First-principles data

Calculations on PdPtSe2 in Pmmm (with the lattice vectors of PdPtS2) with PBEsol+DMFT yield a calculated energy band gap of 0.00 eV.

Calculations on ZrTiS4 in Imma with r²SCAN (remark: doubtful: the gap is so narrow that the bands may be crossed or inverted) yield a calculated energy band gap of 0.13 eV.

With BEEF-vdW, we obtain for MgCdHg3S5 in R3m ((10-10) biaxial strain, ε = -3%) a calculated energy band gap of 0.19 eV.

With LDA, we obtain for Ga2AlTe3 in C2/m (-2.4% axial strain in the [010] direction) a calculated energy band gap of 1.26 eV.

Calculations on CrCuSe4 in P2/m with GAM yield a calculated energy band gap of 0.00 eV.

With LDA, we obtain for SnGeSb2Se5 in R3m a calculated energy band gap of 0.00 eV.

Calculations on B20 PdAl with HSEsol yield a calculated energy band gap of 0.00 eV.

When LaSeF (P4/nmm) is measured, the band gap is 2.3 eV (powder, diffuse reflectance). With HSE, we obtain for PbFCl-type LaSeF a calculated energy band gap of 2.02 eV.

With HSE, we obtain for Au2ZnSiTe4 in I-4 a calculated energy band gap of 0.65 eV.

With HSE, we obtain for BaAg2SiTe3Se in Cm a calculated energy band gap of 1.16 eV.

With HSE, we obtain for Mg2RuGa in Imm2 a calculated energy band gap of 0.00 eV.

Calculations on Ta6Cd3Ag in Amm2 with HSE yield a calculated energy band gap of 0.00 eV.

With LDA, we obtain for K2GeH6 in Fm-3m (with the lattice vectors of K2SiH6) a calculated energy band gap of 0.38 eV.

With PBEsol+DMFT, we obtain for HfMoNi2Ge4 in P4mm a calculated energy band gap of 0.00 eV.

Calculations on Hf10ZnCd in I4/mmm with vdW-DF3-opt1 yield a calculated energy band gap of 0.00 eV.

With optB88-vdW, we obtain for HfZr2TiO8 in P-42m ((100) biaxial strain, ε = +0.5%) a calculated energy band gap of 3.39 eV.

With HSE, we obtain for ZrSi2CGe2 in Imm2 a calculated energy band gap of 0.00 eV.

Calculations on Sr3CaO4 in Pm-3m (-0.5% axial strain in the [001] direction) with RS-DDH yield a calculated energy band gap of 5.60 eV.

With HSE, we obtain for WAlB in Cmcm a calculated energy band gap of 0.00 eV.

With MS1, we obtain for Ir2RhCu in P4mm a calculated energy band gap of 0.00 eV.

Calculations on CaIn2Te4 in I-4 with DD-r2SCANH yield a calculated energy band gap of 2.01 eV.

Calculations on KB2AsO6 in R-3 with HSE yield a calculated energy band gap of 5.65 eV.

Experimentally, SrZnO2 (Pnma) has a band gap of 3.95 eV (nanostructure, optical absorption edge). With GGA-PBEsol, we obtain for SrZnO2 in Cmcm (with the lattice vectors of BaZnO2) a calculated energy band gap of 1.61 eV.

With GGA-PBEsol, we obtain for MgZn4SSe4 in R3m (pressurized to 1.5 GPa) a calculated energy band gap of 1.46 eV.